First-principles data

Task: estimate the PBEsol result for Hf2Ti2PdCu [#65] (-2.4% biaxial strain in the (001) plane).
Answer: volume 16.6 Å³ per atom

Task: estimate the rVV10 result for TaWCo3Al3 [#25] (remark: doubtful).
Answer: magnetocrystalline anisotropy (positive for an easy axis) 0.003 meV/atom, magnetocrystalline anisotropy per volume (positive for an easy axis) 0.038 MJ/m³ and orbital moment of the most magnetic element 0.040 μB

Task: estimate the rev-vdW-DF2 result for HfZrPdS6 [P1] (-1% biaxial strain in the (010) plane) (remark: doubtful).
Answer: electron effective mass 0.73 electron masses

Task: estimate the PET-OMat-S (machine-learned potential) result for Ag2TlFeS4 [#82].
Answer: shear modulus (Hill average) 14.39 GPa, Young's modulus (Hill average) 39.47 GPa, elastic constant C11 63.53 GPa, elastic constant C12 45.60 GPa, elastic constant C13 45.77 GPa and elastic constant C33 59.34 GPa

Task: estimate the TASK result for Zn3PrBi2 [P-3m1].
Answer: magnetic moment 0.43 μB per atom

Q: What does revTPSS give for BaYCu2Ge2 [P-3m1]?
A: The theoretical band gap is 0.00 eV.

Task: estimate the PBEsol result for K2PbCd2Te4 [C2/m] (-1% uniaxial strain along [100]).
Answer: uniaxial stress, positive in tension -0.405 GPa

Q: What does r2SCAN give for Co3Ni4Pt [#10] (remark: doubtful: it includes the strain energy of another functional's geometry)?
A: The formation energy is -0.04 eV per atom.

Q: What does r2SCAN give for Mg3InTe4 [#65]?
A: The volume is 27.4 Å³ per atom.

Q: What does r2SCAN give for PdAuSn6 [#148]?
A: The volume is 24.8 Å³ per atom.

Q: What does MACE-MPA-0 (machine-learned potential) give for L12 Ni3Fe [Pm-3m] (+4.5% biaxial strain in the (111) plane)?
A: The volume is 11.8 Å³ per atom.
Measurements on unstrained Ni3Fe (Pm-3m) find a volume of 11.14 Å³/atom (diffraction).

Q: What does r2SCAN+rVV10 give for V5Pd [#12] (-2.25% biaxial strain in the (001) plane)?
A: The density of states within about 0.2 eV of the Fermi level is 0.799 states/eV per atom, the energy relative to the unstrained cell is 14.31 meV/atom and the mean in-plane stress, positive in tension is -7.750 GPa.